Calculated properties

Calculations on InAlSb2 (P-4m2, #115) (+0.8% strain applied along the [001] axis) with PBE (remark: without LO-TO splitting) yield a highest Γ-point phonon frequency of 302 cm⁻¹.
Calculations on NiS (P63/mmc) (on the lattice of NiSe) with rSCAN yield an electronic DOS in a window of about ±0.2 eV centered on the Fermi energy of 0.845 states/eV per atom, an average v_F of 2.436 10⁵ m/s, a degree of spin polarisation around E_F of -5.46 % and a largest atomic spin magnetic moment of 1.185 Bohr magnetons. When unstrained NiS (NiAs type, P63/mmc) is measured, the ordered moment is 1.66 μB (for Ni, 4.2 K, neutron diffraction).
With PET-OMat-S (machine-learned potential), we obtain for iron vanadate (Cmmm, #65) a B_0 of 169 GPa. In experiments on FeVO4 (P2/c), the bulk modulus is 174 GPa (high-pressure powder XRD).
With SevenNet-l3i5 (machine-learned potential), we obtain for Hf4CdSnC2 (P-6m2) an elastic stiffness coefficient c44 of 44.95 GPa.
With PBE+D3(BJ), we obtain for MoWS2Se2 (P-6m2) an average electron effective mass of 0.64 m_0.
Calculations on AlB5N4P2 (Cm, #8) with PBE0@PBE yield a computed bandgap energy of 2.12 eV.
Calculations on MnCoAs (P4/nmm, #129) with PET-OMat-S (machine-learned potential) yield a formation energy of -0.24 eV/atom.
Calculations on FeB-type titanium monosilicide (Pnma, #62) (-1% strain applied along the [100] axis) with LDA yield an electronic DOS in a window of about ±0.2 eV centered on the Fermi energy of 0.290 states/eV per atom, an E(ε) − E(0) of 0.841 meV/atom and a σ (uniaxial, tension positive) of -1.856 GPa.
Calculations on CuBS2 (R3m) with PET-OMat-S (machine-learned potential) yield a volume per atom of 14.8 Å³/atom.
Calculations on MnFeNi6 (P4/mmm) with LAK yield a net spin moment of 1.38 μB/atom.
With HSE06, we obtain for rhombohedral bismuth ferrite ((0001) in-plane biaxial strain of +3%) a computed bandgap energy of 3.15 eV.
Calculations on Sn3GeTe4 (R3m, #160) ((10-10)-plane biaxial strain: +2.4%, cell clamped out of plane) with PBEsol (remark: doubtful: the gap is so narrow that the bands may be crossed or inverted) yield a computed bandgap energy of 0.08 eV.